Calculations on triclinic InHSe (P-1, no. 2) with r²SCAN+D3(BJ) yield a volume of 24.5 Å³ per atom. Calculations on tetragonal U₂SOTe₂ (P-4m2, no. 115) (1 + 1 superlattice) with DFT-PBEsol yield a volume of 21.4 Å³ per atom. With DFT-r2SCAN, we obtain for orthorhombic Pt₂Ag₅Au₅ (Pmma, no. 51) (2 + 2 superlattice) a volume of 17.0 Å³ per atom. As measured, InN (P63mc) has a volume of 15.39 Å³/atom (diffraction). Calculations on rock-salt InN (Fm-3m) with DFT-r2SCAN yield a volume of 12.6 Å³ per atom.